Computed values

Task: estimate the optB88-vdW result for MoReS4 (R3m) (at 3 GPa).
Answer: mean atomic volume 17 Å3/atom

Task: estimate the PET-OMat-S (machine-learned potential) result for MnFeCo<sub>2</sub>Ni<sub>4</sub> (Pmm2) (under uniaxial strain of +1% in the [001] direction).
Answer: mean atomic volume 11 Å3/atom

Q: What does SevenNet-0+D3(BJ) (machine-learned potential) give for tetragonal SrSnO<sub>3</sub>?
A: The mean atomic volume is 13 Å3/atom.
In experiments on SrSnO3 (Pnma), the volume is 13.07 Å³/atom (diffraction).

Task: estimate the DFT (PBE) result for cubic perovskite CsCdF3 (Pm-3m).
Answer: mean atomic volume 19 Å3/atom

Task: estimate the vdW-DF-C09 result for FeTi2S3Se (Cm).
Answer: mean atomic volume 16 Å3/atom

Task: estimate the EAM (force field) result for Fe2Co2PtNi (P4mm) (+2.4% biaxial strain in the (001) plane).
Answer: mean atomic volume 12 Å3/atom

Task: estimate the SevenNet-l3i5 (machine-learned potential) result for SnSi2O6 (C222) (at 2 GPa).
Answer: mean atomic volume 16 Å3/atom

Task: estimate the DFT (PBE) result for LaYO<sub>3</sub> (P3m1) (under uniaxial strain of +0.75% in the [0001] direction).
Answer: mean atomic volume 15 Å3/atom

Task: estimate the DFT (PBE) result for MgCu2-type ScNi<sub>2</sub> (biaxially strained by +1% in the (001) plane).
Answer: mean atomic volume 14 Å3/atom
Experiment gives unstrained ScNi2 (Fd-3m) a volume of 13.72 Å³/atom (diffraction).

Q: What does DFT (r2SCAN) give for Mo<sub>3</sub>Cr<sub>3</sub>Sn<sub>2</sub> (R32)?
A: The mean atomic volume is 15 Å3/atom.

Q: What does DFT (PBE) give for InVC<sub>2</sub> (P6<sub>3</sub>mc)?
A: The mean atomic volume is 14 Å3/atom.

Q: What does PET-OMat-S (machine-learned potential) give for RuWCN (P-6m2)?
A: The mean atomic volume is 10 Å3/atom.

Task: estimate the rSCAN result for In<sub>2</sub>GaPSb<sub>2</sub> (P3m1).
Answer: mean atomic volume 30 Å3/atom

Task: estimate the PET-MAD-S 1.6+D3(BJ) (machine-learned potential) result for CuHFCl (R3m).
Answer: mean atomic volume 17 Å3/atom

Q: What does PET-OMat-S (machine-learned potential) give for BaPbTi2S6 (P4/mmm)?
A: The mean atomic volume is 22 Å3/atom.

Task: estimate the PBE+U result for MnVF<sub>5</sub> (C2/c).
Answer: mean atomic volume 14 Å3/atom

Task: estimate the SevenNet-l3i5 (machine-learned potential) result for ordered TiSi<sub>0.75</sub>Ge<sub>0.25</sub> (P2/m) (remark: doubtful).
Answer: mean atomic volume 15 Å3/atom

Task: estimate the SevenNet-0 (machine-learned potential) result for MnAuAl<sub>4</sub> (I422) (remark: doubtful: it relaxed to a cell whose proportions differ from the given one's by over 8%).
Answer: mean atomic volume 16 Å3/atom

Q: What does GFN1-xTB (tight binding) give for InAl<sub>2</sub>P<sub>3</sub> (P3m1) (under uniaxial strain of -1% in the [1-100] direction)?
A: The mean atomic volume is 23 Å3/atom.

Q: What does DFT (PBEsol) give for ZrAs (Fm-3m)?
A: The mean atomic volume is 20 Å3/atom.
When ZrAs (P63/mmc) is measured, the volume is 20.16 Å³/atom (diffraction).

Task: estimate the rev-vdW-DF2 result for SnZnTe2 (P-6m2).
Answer: mean atomic volume 38 Å3/atom

Task: estimate the SCAN result for BaFe<sub>2</sub>PAs (I4mm).
Answer: mean atomic volume 18 Å3/atom

Task: estimate the vdW-DF result for TiNbCN (R3m).
Answer: mean atomic volume 11 Å3/atom

Task: estimate the DFT (PBEsol) result for Ba<sub>2</sub>TaSnO<sub>6</sub> (P4/mmm) (biaxially strained by +3% in the (001) plane).
Answer: mean atomic volume 15 Å3/atom

Q: What does EAM (force field) give for Zr6Co7Al16 (Fm-3m) (-1% uniaxial strain along [001])?
A: The mean atomic volume is 16 Å3/atom.

Q: What does DFT (r2SCAN) give for Li2BiNbO6 (P4/m) (at 16 GPa)?
A: The mean atomic volume is 11 Å3/atom.

Q: What does DFT (PBEsol) give for ordered Cd<sub>0.25</sub>Zn<sub>0.75</sub>S (P3m1) (biaxially strained by +1% in the (0001) plane)?
A: The mean atomic volume is 21 Å3/atom.

Task: estimate the DFT (PBEsol) result for CoMnO3 (R-3) (-1.5% uniaxial strain along [0001]).
Answer: mean atomic volume 9 Å3/atom

Q: What does GFN1-xTB (tight binding) give for Ti4HfCN4 (R3m)?
A: The mean atomic volume is 10 Å3/atom.

Task: estimate the DFT (PBE) result for monoclinic In<sub>2</sub>Ge<sub>2</sub>O<sub>7</sub> (at 10 GPa).
Answer: mean atomic volume 13 Å3/atom
In experiments on In2Ge2O7 (C2/m) at ambient pressure, the volume is 12.73 Å³/atom (300 K, diffraction).

Q: What does DFT (PBEsol) give for NbSe<sub>2</sub> (I4<sub>1</sub>/amd)?
A: The mean atomic volume is 21 Å3/atom.
Measurements on NbSe2 (P-6m2) find a volume of 21.56 Å³/atom (diffraction).

Q: What does DFT (LDA) give for ordered SnS<sub>0.5</sub>Se<sub>0.5</sub> (Amm2) (at 0.5 GPa)?
A: The mean atomic volume is 24 Å3/atom.